Simulation summary

SrIn2P2 in R-3m by optB88-vdW → lowest zone-center optical phonon frequency (negative if imaginary) 59.26 1/cm
KAgCl2 in R-3m by hybrid DFT (HSE06) → computed lowest direct band-gap energy E_dir 5.269 eV
SnGeSTe in Cm by SevenNet-0 (machine-learned potential) (remark: doubtful: it relaxed to a cell whose proportions differ from the given one's by over 8%) → modulus of rigidity (Hill average) 10.64 GPa, modulus of elasticity (Hill average) 27.84 GPa, Poisson's ratio (Voigt–Reuss–Hill average) 0.308, v_L (polycrystal) 2.757 km s⁻¹, S-wave velocity of the polycrystalline material 1.451 km s⁻¹, elastic Debye temperature θ_D 157.5 K
Cd2Ge2AsP2Sb in C2 by SG4 → volume 25 Å³ per atom
Cs2PbMnBr6 in P-3m1 by MGGAC → largest local spin magnetic moment μ_spin 4.586 μ_B
CrB4 in Immm, -1.6% uniaxial deformation along [100] by hybrid DFT (HSE06) → volume 7 Å³ per atom; vs experiment: unstrained CrB4 (Immm): volume = 7.48 Å³/atom (293 K, diffraction)
SrZnC2O6 in R-3 by r²SCAN+D3(BJ) → ε_s 12
YZr2N3 in I4/mmm, ε_biax = +1% in the (001) plane by hybrid DFT (HSE06) → lowest zone-center optical phonon frequency (negative if imaginary) 179.5 1/cm